First-principles data

## NbMoW₂Ru₄Co₈ [I4mm, no. 107]
DFT-PBEsol results
electronic density of states near the Fermi level (within about 0.4 eV): 0.895 states/eV per atom

## BaCaMnO4 [I4mm]
DFT (r2SCAN) results
calculated energy gap: 1.0 eV

## Ba₃EuTi₄O₁₀ [I4/mmm, no. 139]
MACE-MPA-0 (machine-learned potential) results
elastic tensor component C44: 51.21 GPa
VRH Poisson's ratio: 0.285
longitudinal acoustic velocity (polycrystalline average): 5.810 km s⁻¹
aggregate shear-wave velocity V_S: 3.188 km s⁻¹
Debye temperature from elastic constants: 431.4 K

## BaAgCuSb₂ [P4/nmm, no. 129]
r²SCAN+rVV10+SOC results
enthalpy of formation: -0.6 eV/atom

## Hf4Pt4Zn3Cd [P-1], -1.2% biaxial strain in the (010) plane
DFT (r2SCAN) results
calculated energy gap: 0.0 eV

## CaMgMo₂N₆ [P1, no. 1], +1% isotropic strain within the (010) plane
DFT (r2SCAN) results
distance from calcium to the furthest atom in its first coordination sphere: 2.633 angstrom
perpendicular strain ε_⊥ along the (010) normal: -0.840 %

## PdPt₄ [C2/m, no. 12], +0.5% strain applied along the [010] axis
DFT (LDA) results
electronic density of states near the Fermi level (within about 0.2 eV): 1.903 states/eV per atom

## Y₃Co₄As₄ [Immm, no. 71]
hybrid DFT (HSE06) results
electronic density of states near the Fermi level (within about 0.4 eV): 0.298 states/eV per atom

## MgCd2Zn4Te7 [R3m], at 4 GPa
DFT-PBEsol results
calculated smallest direct gap: 1.042 eV

## KNa₂AsO₄ [I4̄2m, no. 121]
hybrid DFT (HSE06) results
mean atomic volume: 15 Å^3/atom

## Ag₃CuBr₈ [R3̄m, no. 166], 1 GPa
revTPSS results
mean atomic volume: 25 Å^3/atom

## strontium pyrovanadate (Sr₂V₂O₇) [Cmcm, no. 63], lattice parameters set to Sr₂Ta₂O₇ values
SCAN results
calculated smallest direct gap: 1.403 eV
experiment: unstrained Sr2V2O7 (P-1): band gap = 2.97 eV (powder, UV-visible absorption edge)